First-principles data

| Crystal | Space group | Functional | Average volume per atom [Å^3/atom] | expt. |
|---|---|---|---|---|
| SnPtY | F-43m, cubic | r²SCAN | 24 | - |
| RuCo2NiSi8 | Pmmm | r²SCAN | 13 | - |
| SiC3 | Cc, monoclinic | GFN1-xTB (tight binding) | 8 | - |
| AlIn2Cu3O6 | C2/m, monoclinic | PBE+U+D3(BJ) | 13 | - |
| SnZr3O8 | R-3, rhombohedral | GGA-PBEsol | 11 | - |
| AlGaP2 | P-4m2, tetragonal | GGA-PBEsol | 20 | - |
| GaCr2C MAX phase | - | MACE-MPA-0 (machine-learned potential) | 11 | - |
| In5P4As | R3m, rhombohedral | GGA-PBE | 27 | - |
| Ga5As4Sb | R3m | PET-MAD-S 1.6+D3(BJ) (machine-learned potential) | 24 | - |
| Hf3Ti2MoN6 | P-62m | LDA | 10 | - |
| Y2Re4SiGeC2 | Amm2 | PET-OMat-S (machine-learned potential) | 16 | - |
| Na2BrF | P4/mmm, tetragonal | GGA-PBE | 21 | - |
| GaInP2 | Cm, monoclinic | PET-MAD-S 1.6 (machine-learned potential) | 23 | - |
| W3MoO12 | P4mm | MACE-MPA-0 (machine-learned potential) | 15 | - |
| rock-salt ZnO | Fm-3m | PET-OMAD-S (machine-learned potential) | 10 | ZnO (P63mc): volume = 11.90 Å³/atom (293 K, diffraction) |
| Ta4C5 | I4/m, tetragonal | SevenNet-0 (machine-learned potential) | 12 | - |